Simulation summary

Crystal; Space group; System; Theory; Remark; Result; measured
AlBAs2; R3m; on the lattice of GaBAs2; hybrid DFT (HSE06); -; calculated band gap 1.2 eV; -
In2GaN3; P-3m1; +2.25% biaxial strain in the (10-10) plane; DFT (LDA); -; "energy relative to the unstrained cell 11.62 meV/atom; mean in-plane stress, positive in tension 7.314 GPa"; -
TaSbO5; Pm; -; GW (G0W0 from PBE); -; calculated smallest direct gap 4.065 eV; -
FeSb; Cmcm; -; DFT (PBEsol); -; volume 17 Å³ per atom; -
orthorhombic Ag2Se; -; -; PET-MAD-S 1.6 (machine-learned potential); -; volume 20 Å³ per atom; volume = 19.86 Å³/atom (290 K, diffraction)
monoclinic TaAsO; C2/m; -; DFT (PBEsol); -; volume 20 Å³ per atom; -
orthorhombic AuGaSSe; Pmm2; -; DFT (LDA); doubtful: it includes the strain energy of another functional's geometry; formation energy -0.1 eV per atom; -
trigonal Ru2Pt; P-3m1; -; DFT (PBEsol); -; resistivity times mean free path, ρλ (along c) 8.575 10⁻¹⁶ Ω m²; -